DFT results

crystal  symmetry  case  method  remark  result  experimental value
AlB2-type zirconium diboride  -  -  DFT-r2SCAN  -  formation energy -1.1 eV/atom  formation enthalpy -78 kcal/mol, or -1.13 eV/atom (hexagonal)
CuMn2S4  Fd-3m  -  DFT-r2SCAN  -  largest atomic moment 3.53 μB; magnetisation 0.67 T; size of the spin polarisation at Fermi level 100 %; lead of parallel spins over the best other order 30 meV per magnetic atom  -
VHSe2  P63/mmc, hexagonal  NM calculation  r2SCAN+rVV10  -  density 5.79 g/cm³; cohesive energy 3.79 eV/atom  -
MgH2P2O5  Ama2, orthorhombic  -  DFT-PBE  -  magnetic moment 0.0 μB/atom  -
sodium phosphate monobasic  Cc, monoclinic  -  r2SCAN+rVV10  -  magnetic moment 0.0 μB/atom  -
MnB2O4  Ama2, orthorhombic  -  r2SCAN+U  -  density 3.97 g/cm³; energy above competing phases 32 meV/atom  -
arsenic dioxide  C2/c, monoclinic  -  r2SCANh  -  volume 10 Å³/atom  AsO2 (Pnma): volume 13.63 Å³/atom (diffraction)
Li3AgMn2S4  I-4, tetragonal  -  BEEF-vdW  -  largest atomic moment 4.13 μB; magnetisation 0.00 T; lead of parallel spins over the best other order -102 meV per magnetic atom  -
MnFe3As2  P4mm, tetragonal  -  DFT-r2SCAN  -  energy above competing phases 30 meV/atom; states at Fermi level 0.48 per eV per atom  -
ScTiRh2  I4/mmm, tetragonal  -  DFT-r2SCAN  -  magnetic moment 0.0 μB/atom  -
manganese disulfide  Pa-3, cubic  -  DFT-PBE  -  largest atomic moment 1.05 μB; magnetisation 0.28 T; size of the spin polarisation at Fermi level 86 %; lead of parallel spins over the best other order 6 meV per magnetic atom  MnS2 (pyrite, Pa-3): ordered moment 5 μB (for Mn)
aluminium oxyfluoride  Pmn21, orthorhombic  -  DFT-r2SCAN  -  formation energy -3.5 eV/atom  -
U4BC3  C2/m  -  DFT-r2SCAN  the magnetic order is undecided  largest atomic moment 0.95 μB; magnetisation 0.00 T; size of the spin polarisation at Fermi level 0.0 %  -
Rh2CoSb  I4/mmm, tetragonal  -  DFT-r2SCAN  -  volume 15 Å³/atom  -
Cs2HBr  P4/mmm  -  G0W0 with the Bethe-Salpeter equation (from r2SCAN)  -  energy of the lowest direct exciton by G0W0 and the Bethe-Salpeter equation 5.03 eV; computed binding energy of the exciton that the optical gap counts 0.77 eV  -
RuVO2F6  Pc, monoclinic  -  r2SCAN+U  -  computed least direct gap 1.16 eV  -
CsPt4Si4  I4/m  -  DFT-r2SCAN  -  bulk modulus 105 GPa  -
Li3TlO2  R-3m  -  r2SCANh  -  volume 12 Å³/atom  -
KAuTe  R3m, rhombohedral  -  DFT-r2SCAN  -  magnetic moment 0.0 μB/atom  -
Ba2InOsO6  Fm-3m  -  DFT-HSE06  -  computed least direct gap 2.63 eV  -
Ba3BN3  P4/mmm  -  DFT-r2SCAN  -  formation energy -1.0 eV/atom  -
ScFeGe  P-62m, hexagonal  -  DFT-PBE  -  bulk modulus 100 GPa  -
K2MgCdBr6  Pmn21, orthorhombic  gap: G0W0, wavelength: 589, thickness: 500  r2SCAN with independent particles and G0W0's gap  -  spread of the onset of absorption between polarisations 0.29 eV; absorption coefficient at 589 nm 0.00 per μm; electronic permittivity by independent particles 3.02; Abbe number 44.0  -
Cu2VO4  I41/amd, tetragonal  -  PBEsol+Gutzwiller  -  mass enhancement by the Gutzwiller approximation 1.05; electronic heat capacity coefficient γ by the Gutzwiller approximation, per formula unit 13.4 mJ/(mol K²); root-mean-square local moment along one axis by the Gutzwiller approximation, on the most magnetic site 0.60 μB  -